When Hf3S2Se2Te2 [P3m1, #156] (-1.5% biaxial strain in the (0001) plane) is calculated with HSE06+D3(BJ), the theoretical band gap is 0.00 eV. When FeCo2Ga [Fm-3m] (+0.8% biaxial strain in the (001) plane) is calculated with DFT-LDA, the theoretical band gap is 0.00 eV. Experiment gives unstrained FeCo2Ga (Fm-3m) a band gap of 0 eV (metallic, no gap). We ran GW (G0W0@PBE) on Li3Sb [Fm-3m] (+3% biaxial strain in the (001) plane, other dimensions held) and found that its theoretical band gap is 1.26 eV. In the lab, unstrained Li3Sb (β, Fm-3m) shows a band gap of 1.25 eV. When RhPSe [P213, #198] is calculated with HSE, the theoretical band gap is 1.89 eV. When SnInCu2Pd2 [I4mm, #107] is calculated with HISS, the theoretical band gap is 0.00 eV. We ran HSE on Sn2BeMgP2As2 [P1, #1] (+1% biaxial strain in the (001) plane) and found that its theoretical band gap is 1.48 eV. When SrMgBr2 [R-3m] is calculated with HSE, the theoretical band gap is 1.16 eV. We ran DD-RSH-CAM on CuPt-ordered Ga0.5Al0.5As (at 0.5 GPa) and found that its theoretical band gap is 1.81 eV. We ran HSE on Al2BP3 [I-4m2] (+2.25% shear strain between [110] and [001]) and found that its theoretical band gap is 1.67 eV. When RbHBrI [Pm, #6] is calculated with DFT-LDA, the theoretical band gap is 3.53 eV. We ran HSEsol+SOC on CoFeMn2Ba2P4 [C222, #21] (at 9 GPa) and found that its theoretical band gap is 0.00 eV. We ran r2SCAN+SOC on BeCu2SnTe4 [I-4] (-2.4% uniaxial strain along [100]) (remark: doubtful: the gap is so narrow that the bands may be crossed or inverted) and found that its theoretical band gap is 0.04 eV. We ran HSE on KHBr2 [C2/c, #15] and found that its theoretical band gap is 5.59 eV. When ZrVN2 [Pmma] (on the lattice of ZrTiN2) is calculated with HSE, the theoretical band gap is 0.00 eV. We ran HSE on cubic BaF2 [Fm-3m, #225] (started as C2/m) and found that its theoretical band gap is 8.76 eV. In the lab, it shows a band gap of 10.59 eV (fluorite, low temperature). We ran GGA-PBEsol on Ag2SrBaP2 [P-3m1, #164] (-2.4% biaxial strain in the (0001) plane) and found that its theoretical band gap is 0.00 eV. When TiGeO4 [Cmmm, #65] (+0.75% uniaxial strain along [001]) is calculated with HSE, the theoretical band gap is 2.85 eV. When Rb2TeBr3Cl3 [Cm, #8] is calculated with HSE, the theoretical band gap is 3.03 eV. We ran DFT-LDA on SnHfSe2Te2 [P-3m1, #164] (-2.4% uniaxial strain along [0001]) and found that its theoretical band gap is 0.00 eV. We ran DD-RSH-CAM on Ca6Se3TeS2 [C2/m] and found that its theoretical band gap is 3.43 eV. When Al2AgLiTe4 [I-42m, #121] is calculated with DD-RSH-CAM, the theoretical band gap is 2.28 eV. When GaIn3Te2S2 [Cm, #8] is calculated with HSEsol, the theoretical band gap is 1.20 eV. When AuBa2P [Fm-3m, #225] is calculated with HSE, the theoretical band gap is 1.04 eV. We ran HSE on KSrBiI6 [P312] (on the lattice of KCaBiI6) and found that its theoretical band gap is 3.68 eV.